{"formula": "trigonal ordered HfS0.5SeTe0.5", "sg": "P3m1", "xc": "PBE", "electronic density of states near the Fermi level (within about 0.2 eV) [states/eV per atom]": 0.198}
{"formula": "hexagonal NbInS4", "sg": "P-6m2", "xc": "PBE+D3(BJ)", "crystal density [g/cc]": 4.638, "nearest-neighbor distance averaged over all atoms [Å]": 2.544, "a-axis lattice constant [Å]": 3.400, "c-axis lattice parameter [Å]": 12.02, "average distance from the In site to its 6 nearest neighbors [Å]": 2.599}
{"formula": "tetragonal Al2Ni", "sg": "I4/mmm", "case": "+0.5% biaxial strain parallel to (001)", "xc": "PBEsol", "remark": "without LO-TO splitting", "top zone-centre optical mode [cm-1]": 454}
{"formula": "antiperovskite GaCr3N", "xc": "LDA", "computed energy band gap [eV]": 0.00}
{"formula": "Y3ScO6", "sg": "R3", "xc": "PBEsol", "electron effective mass [mₑ]": 0.65}
{"formula": "PbSi4C7", "sg": "P-6", "case": "+1.5% uniaxial strain along [1-100]", "xc": "HSE06@PBE", "computed lowest direct bandgap [eV]": 0.679}
{"formula": "monoclinic ordered MgGa0.5Al1.5O4", "sg": "C2/m", "case": "(100) biaxial strain, ε∥ = -2.4%, ε⊥ = 0", "xc": "PBE", "E_strain [meV atom⁻¹]": 16.40, "mean in-plane stress σ∥ (positive = tensile) [GPa]": -11.35}
{"formula": "antifluorite Li2S", "sg": "Fm-3m", "xc": "PBEsol+D3", "computed lowest direct bandgap [eV]": 4.159}
{"formula": "Zr2Ti3N5", "sg": "R-3m", "case": "-0.5% biaxial strain in the (0001) plane", "xc": "PBE", "cell volume per atom [Å³/atom]": 10.6}
{"formula": "Hf2V2S3Se5", "case": "sheet, on the lattice of Hf2Sn2S3Se5", "xc": "LDA", "net magnetic moment μ [μB/atom]": 0.17}
{"formula": "GeSe", "case": "2D slab, under an in-plane biaxial strain of +0.75%", "xc": "PW91", "electron effective mass [mₑ]": 0.21}
{"formula": "wurtzite ZnO", "sg": "P63mc", "xc": "GW (G0W0 from PBE)", "computed energy band gap [eV]": 2.04, "expt.": "band gap = 3.35 eV (wurtzite, 300 K, direct)"}
{"formula": "hexagonal SnBaGe3O9", "sg": "P-6c2", "case": "under 8 GPa", "xc": "PBEsol", "a-axis lattice constant [Å]": 6.741, "c-axis lattice parameter [Å]": 10.17, "crystal density [g/cc]": 5.127, "nearest-neighbor distance averaged over all atoms [Å]": 1.816, "shortest bond length from Ba to its first coordination sphere [Å]": 2.671, "largest Ba–ligand distance in the first coordination shell [Å]": 2.671, "expt.": "SnBaGe3O9 (P-6c2) at ambient pressure: a = 6.894, c = 10.233 Å (diffraction)"}
{"formula": "rhombohedral AuNi3", "sg": "R-3m", "case": "strained +2.25% in shear between [1-100] and [11-20]", "xc": "SevenNet-l3i5 (machine-learned potential)", "E_strain [meV atom⁻¹]": 1.237, "shear stress [GPa]": 1.340}
{"formula": "SnGeSi6", "sg": "R3m", "xc": "GFN1-xTB (tight binding)", "frequency of the lowest Γ-point optical mode (negative values denote imaginary frequencies) [cm-1]": 59.47}
{"formula": "tetragonal NbTiCa2O6", "sg": "P4/mmm", "xc": "SevenNet-l3i5 (machine-learned potential)", "frequency of the lowest Γ-point optical mode (negative values denote imaginary frequencies) [cm-1]": -92.90}
{"formula": "tetragonal ordered SrZr0.5Ti0.5O3", "sg": "I4/m", "xc": "PBE", "cell volume per atom [Å³/atom]": 13.2}
{"formula": "tetragonal Al2GaNi9", "sg": "P4/mmm", "case": "uniaxial strain ε = +3% along [100]", "xc": "LDA", "computed energy band gap [eV]": 0.00}
{"formula": "trigonal Te", "xc": "HSEsol", "computed lowest direct bandgap [eV]": 0.601, "expt.": "band gap = 0.33 eV (298 K)"}
{"formula": "cubic GaPr3C", "sg": "Pm-3m", "xc": "SevenNet-l3i5 (machine-learned potential)", "E_f [eV/atom]": -0.24}
{"formula": "Pt2Re2S7Se", "sg": "P3m1", "xc": "PBE+D3(BJ)", "electronic density of states near the Fermi level (within about 0.4 eV) [states/eV per atom]": 0.706, "spin polarisation of the electronic states near the Fermi level [%]": 5.02, "maximum local spin moment [μ_B]": 0.289}
{"formula": "monoclinic Mo2WTa", "sg": "P2/m", "case": "-1% biaxial strain parallel to (001)", "xc": "PBE", "cell volume per atom [Å³/atom]": 16.3}
{"formula": "monoclinic SiGe2N4", "sg": "P2_1/m", "xc": "PET-OMAD-S (machine-learned potential)", "E_f [eV/atom]": -0.54}
{"formula": "trigonal Hf2ZrSSe5", "sg": "P3m1", "xc": "HSE06@PBE", "computed lowest direct bandgap [eV]": 2.157}
{"formula": "P-AuBr", "case": "-1.6% biaxial strain parallel to (001)", "xc": "PBE+D3(BJ)", "remark": "without LO-TO splitting", "top zone-centre optical mode [cm-1]": 239}
{"formula": "TiTaCN", "sg": "P4/mmm", "xc": "r2SCAN", "crystal density [g/cc]": 10.15, "nearest-neighbor distance averaged over all atoms [Å]": 2.175, "a-axis lattice constant [Å]": 3.095, "c-axis lattice parameter [Å]": 4.351, "average distance from the Ta site to its 6 nearest neighbors [Å]": 2.184}
{"formula": "VNbO4", "sg": "P-4m2", "xc": "MACE-MPA-0 (machine-learned potential)", "frequency of the lowest Γ-point optical mode (negative values denote imaginary frequencies) [cm-1]": 72.19}
{"formula": "w-BN", "sg": "P63mc", "xc": "GW (G0W0 from PBE)", "computed energy band gap [eV]": 6.72, "expt.": "BN (hexagonal, P63/mmc): band gap = 5.9 eV (direct)"}
{"formula": "trigonal Al3P2As", "sg": "P3m1", "case": "uniaxial strain ε = +0.5% along [0001]", "xc": "GFN1-xTB (tight binding)", "cell volume per atom [Å³/atom]": 21.5}
{"formula": "tetragonal Ga4Eu", "sg": "I4/mmm", "case": "(001) biaxial strain, ε∥ = +4.5%, ε⊥ = 0", "xc": "PBE", "maximum local spin moment [μ_B]": 6.583, "E_strain [meV atom⁻¹]": 25.07, "mean in-plane stress σ∥ (positive = tensile) [GPa]": 3.992}
{"formula": "Co2Tc2O7", "sg": "I41/amd", "xc": "PBE+U", "net magnetic moment μ [μB/atom]": 0.03}
{"formula": "SnCsI2Br perovskite", "sg": "P4/mmm", "case": "uniaxial strain ε = +1% along [100]", "xc": "PBE", "remark": "doubtful: the gap is so narrow that the bands may be crossed or inverted", "computed lowest direct bandgap [eV]": 0.139, "expt.": "SnCsI2Br (alloy, Pm-3m): band gap = 1.37 eV (film, optical absorption onset)"}